Calculated properties

CsK3Pd2Cl8 [Fmmm] by r²SCAN (remark: doubtful: it includes the strain energy of another functional's geometry) => ΔE$_{f}$ -1.61 eV/atom
monoclinic WTaSTe$_{3}$ [Pm] by MACE-MPA-0 (machine-learned potential) => Debye temperature from elastic wave velocities 147.1 K
monoclinic BiSb$_{3}$Se$_{2}$Te$_{4}$ [Pm] by MACE-MPA-0+D3(BJ) (machine-learned potential) => ΔE$_{f}$ -0.24 eV/atom
monoclinic HfZrS$_{2}$Se$_{2}$ [Cm], 2D sheet, 2-layer by PBE+D3(BJ) => ionisation energy 5.73 eV
rhombohedral Y$_{2}$O$_{3}$ (yttrium(III) oxide) [R$\bar{3}$c], (0001) face, 10.1 Å thick film by r2SCAN+rVV10 => ionisation energy 3.77 eV
orthorhombic Co$_{3}$Pd(100) [Imm2], 6.4 Å thick film by GGA-PBEsol => magnetic moment 1.46 μB per atom
monoclinic KAgO$_{2}$ [P2$_{1}$/c] by MACE-MPA-0 (machine-learned potential) => frequency of the lowest Γ-point optical mode (negative values denote imaginary frequencies) -34.32 cm⁻¹
WC-type molybdenum mononitride(11$\bar{2}$0) [P$\bar{6}$m2], 5.7 Å thick film by r²SCAN => density of states within about 0.2 eV of the Fermi energy 0.350 states/eV per atom
CdMg3O4 [Pm] by GGA-PBEsol => m$_{h}$* (harmonic average over directions) 1.194 m₀, G$_{Hill}$ 37.40 GPa, Hill Young's modulus E$_{H}$ 101.3 GPa, maximum phonon frequency at Γ (simulation cell) 586.0 cm⁻¹, Poisson's ratio (Voigt–Reuss–Hill average) 0.354, longitudinal wave velocity of the polycrystalline aggregate 6.430 km s⁻¹
orthorhombic WMoSe$_{4}$ [Pmmn], 2D sheet, 1-layer by GGA-PBE (remark: doubtful: it includes the strain energy of another functional's geometry) => ΔE$_{f}$ -0.60 eV/atom
orthorhombic In$_{2}$AlNAs$_{2}$ [Imm2], neutral aluminum monovacancy, 30-atom supercell, elemental reference states by r²SCAN => E$_{f}$ 2.87 eV
B2 AgY(110), 7.6 Å thick film by r²SCAN => avg. NN distance r$_{NN}$ 3.058 Å, slab thickness between the outermost nuclei 5.089 Å, minimum nearest-neighbour distance 2.991 Å
cubic Cu$_{8}$O$_{2}$SeS [F$\bar{4}$3m] by GGA-PBE => m$_{h}$* (harmonic average over directions) 0.516 m₀
monoclinic HfTiO$_{4}$ (hafnium titanate) [P2$_{1}$/m] by GGA-PBEsol => unit cell dimension a 6.175 Å, lattice parameter b 3.849 Å, lattice parameter c 9.274 Å
1T-titanium(IV) selenide [P$\bar{3}$m1], biaxially strained by -3.6% in the (0001) plane by r²SCAN => density of states within about 0.4 eV of the Fermi energy 0.291 states/eV per atom
trigonal AuCoAs$_{2}$ [P$\bar{3}$m1] by GGA-PBE => single-crystal elastic constant C13 75.58 GPa, single-crystal elastic constant C33 192.8 GPa, single-crystal elastic constant C44 4.25 GPa, Poisson's ratio (Voigt–Reuss–Hill average) 0.448
wurtzite SiGe(10$\bar{1}$0), H-terminated 16.9 Å slab by r²SCAN (remark: doubtful: it includes the strain energy of another functional's geometry) => E$_{surf}$ with the bulk solid and H$_{2}$ molecules as reference states 0.230 J/m2
orthorhombic AgAuHg$_{2}$Te$_{2}$I$_{2}$ [Pmc2$_{1}$] by PET-OMAD-S (machine-learned potential) => cell volume per atom 33.0 Å^3/atom
monoclinic W$_{3}$Mo$_{2}$(100) [C2/m], 10.6 Å thick film by GGA-PBEsol => avg. NN distance r$_{NN}$ 2.654 Å, slab thickness between the outermost nuclei 9.493 Å, minimum nearest-neighbour distance 2.590 Å
orthorhombic VNbO$_{4}$ [Pmma] by GGA-PBE => unit cell dimension a 6.152 Å, lattice parameter b 3.972 Å, lattice parameter c 8.799 Å
triclinic Al$_{3}$In$_{2}$GaN$_{6}$ [P1] by MACE-MPA-0 (machine-learned potential) => ΔE$_{f}$ -0.80 eV/atom
A15 Nb$_{3}$Ga, aluminum incorporated on the gallium sublattice, with 25% aluminum by LDA => density of states within about 0.4 eV of the Fermi energy 1.287 states/eV per atom
tetragonal Ba$_{2}$CaPbO [P4/mmm] by SevenNet-l3i5 (machine-learned potential) => cell volume per atom 31.8 Å^3/atom
trigonal Ba$_{2}$ReGeO$_{6}$ [P$\bar{3}$m1] by rSCAN => magnetic moment 0.30 μB per atom
cubic Zn$_{4}$S$_{3}$O [P$\bar{4}$3m] by PBEsol+D3 => Debye temperature from elastic wave velocities 355.9 K
orthorhombic Ga (elemental gallium) [Cmce] by PET-MAD-S 1.6 (machine-learned potential) => cell volume per atom 19.2 Å^3/atom [expt.: volume 19.47 Å³/atom (diffraction)]
rhombohedral InAlPSb [R3m] by GGA-PBE => density of states within about 0.4 eV of the Fermi energy 0.417 states/eV per atom
cubic InAs (indium monoarsenide) [Pa$\bar{3}$] by r²SCAN => cell volume per atom 26.1 Å^3/atom [expt.: InAs (F-43m): volume 27.79 Å³/atom (diffraction)]
tetragonal In$_{2}$GaP$_{3}$(100) [I$\bar{4}$m2], 6.1 Å thick film by GGA-PBEsol => calculated band gap 0.35 eV
tetragonal Co$_{2}$HfSi$_{2}$(100) [I4/mmm], 7.4 Å thick film by GGA-PBE => density of states within about 0.2 eV of the Fermi energy 0.951 states/eV per atom
monoclinic Ga$_{3}$B$_{3}$AsSb$_{5}$ [Cm] by PET-OMat-S (machine-learned potential) => incompressibility 64 GPa
perovskite barium zirconium trisulfide [Pnma], neutral zirconium monovacancy, 40-atom supercell, elemental reference states by r²SCAN => E$_{f}$ 7.70 eV